[PBE] SrPb2TeO6 [Fm-3m]: formation energy = -1.44 eV per atom
[PET-OMat-S (machine-learned potential)] In2GaYN4 [#8]: lowest optical phonon at the zone centre (negative if imaginary) = 88.79 cm⁻¹
[r2SCAN] Ca2SnPbO6 [#225] (remark: doubtful): hole mass (harmonic mean over directions) = 1.086 m_e
[r2SCAN] ZrHf3Si4 [Pc]: volume = 17.1 Å³ per atom
[r2SCAN] NbWTaSi6 [#107]: formation energy = -0.36 eV per atom
[PBEsol0] Ca2ZrHfO6 [I4/m]: theoretical band gap = 6.20 eV
[PBE] ScGaSnO5 [#10]: formation energy = -2.31 eV per atom
[PET-OMat-S (machine-learned potential)] ordered Hf0.4Zr0.4Ti0.2N [#166]: formation energy = -1.80 eV per atom
[PBE+D3(BJ)] Se [#55] (remark: doubtful): mean Fermi velocity = 11.59 10⁵ m/s
[PBEsol] La2CoSnO6 [#225]: density of states within about 0.2 eV of the Fermi level = 0.603 states/eV per atom, spin polarisation near the Fermi level = -92.54 %, largest spin moment on one atom = 2.474 μB
[PET-OMAD-S (machine-learned potential)] PtPd2NiSi4 [#6], +3% uniaxial strain along [010]: volume = 14.1 Å³ per atom
[HSE06@PBE] SnSiO4 [I-4], +0.5% biaxial strain in the (110) plane: theoretical band gap = 5.06 eV
[PBE] Li2AgIn [#216]: formation energy = -0.30 eV per atom
[LDA] Ge7Si [Pmn21] (remark: doubtful: the gap is so narrow that the bands may be crossed or inverted): theoretical band gap = 0.06 eV
[BKS (force field)] SiO2 [I41/amd]: volume = 8.2 Å³ per atom; vs observed: SiO2 (P3221): volume = 12.56 Å³/atom (diffraction)
[HSE06] Y2InN3 [#164]: theoretical smallest direct gap = 3.094 eV